First-principles data

crystal, symmetry, system, method, remark, volume [Å³ per atom], experiment
Fe3CoAu2, "P3m1, trigonal", -, DFT-PBEsol, -, 13.5, -
Hf8Al4CN3, P-3m1, -, SevenNet-l3i5 (machine-learned potential), -, 16.3, -
Ga4B2N3Sb3, "Cm, monoclinic", -, DFT-PBEsol, -, 16.4, -
Ge3Si, "P-3m1, trigonal", +1.6% uniaxial strain along [0001], PET-OMAD-S (machine-learned potential), -, 22.2, -
TiMoN2, P-6m2, at 3 GPa, DFT-r2SCAN, -, 9.8, -
GaAlP2, "Pmc21, orthorhombic", -, MACE-MPA-0 (machine-learned potential), -, 20.9, -
GeSn3O8, "P2/m, monoclinic", -, optB88-vdW, -, 12.0, -
SnIn2GeO6, P-6m2, at 16 GPa, MACE-MPA-0 (machine-learned potential), -, 12.5, -
PtIrAl, P3m1, -, PET-OMat-S (machine-learned potential), -, 14.7, -
phenacite-type germanium(IV) nitride, -, +2% uniaxial strain along [0001], DFT-PBE, -, 12.8, -
Ga3AlSb4, "Amm2, orthorhombic", -1% uniaxial strain along [010], DFT (LDA), -, 27.9, -
SnSi4Ge5, "I-4m2, tetragonal", -, DFT-r2SCAN, -, 22.7, -
CaSnHf2O6, "P4/mmm, tetragonal", -, DFT-PBEsol, -, 13.6, -
ZnS (zinc(II) sulfide), "P63/mmc, hexagonal", -, DFT-PBEsol, -, 22.8, "ZnS (16-layer polytype, P63mc): volume = 19.78 Å³/atom (diffraction)"
TlBiSe2, R-3m, at 3 GPa, DFT-r2SCAN, -, 28.3, -
ZrMoN2, "P-6m2, hexagonal", -0.5% biaxial strain in the (0001) plane, PET-OMAD-S (machine-learned potential), -, 10.6, -
wurtzite cadmium selenide, -, -, DFT-PBEsol, -, 28.0, volume = 28.05 Å³/atom (diffraction)
Mn3NiN (manganese nickel nitride), "P-4m2, tetragonal", +1.2% biaxial strain in the (001) plane, DFT-PBEsol, -, 10.7, unstrained Mn3NiN (Pm-3m): volume = 11.74 Å³/atom (diffraction)
MgSe2O5, C2/c, -, DFT-PBEsol, -, 13.2, -
Mg3ZnO4, Pm-3m, +1% uniaxial strain along [110], PBE+U, -, 9.8, -
Ga2BiCl, "P-6m2, hexagonal", -, rev-vdW-DF2, -, 29.4, -
TiMoSi2, Pmm2, +0.75% biaxial strain in the (001) plane, MACE-MPA-0 (machine-learned potential), doubtful: it relaxed to a cell whose proportions differ from the given one's by over 8%, 14.4, -
K2PdC2, "P-3m1, trigonal", -0.75% biaxial strain in the (10-10) plane, DFT-PBE, -, 24.6, -
MgCu2, I4/mmm, -3% uniaxial strain along [100], PET-MAD-S 1.6 (machine-learned potential), -, 13.8, unstrained MgCu2 (Fd-3m): volume = 14.42 Å³/atom (diffraction)
AgInTcCl6, R3, -, optB88-vdW, -, 23.8, -
beta-cuprous chloride, -, -, GFN1-xTB (tight binding), -, 20.9, volume = 21.25 Å³/atom (diffraction)
ZrV5CN5, "P3m1, trigonal", +2% biaxial strain in the (0001) plane, DFT-r2SCAN, -, 9.5, -
MgCd2HgSe4, "Cm, monoclinic", -, SevenNet-l3i5+D3(BJ) (machine-learned potential), -, 28.3, -
AuPdCo2Ge4, "Pm, monoclinic", -, DFT-PBE, -, 15.4, -
CsAuAgCl3, "Ama2, orthorhombic", -, DFT-PBE, -, 35.0, -
In2AlAs3, "P3m1, trigonal", -1% uniaxial strain along [1-100], PET-MAD-S 1.6 (machine-learned potential), -, 26.4, -
IrCu, "P-6m2, hexagonal", -, DFT-PBEsol, -, 13.0, -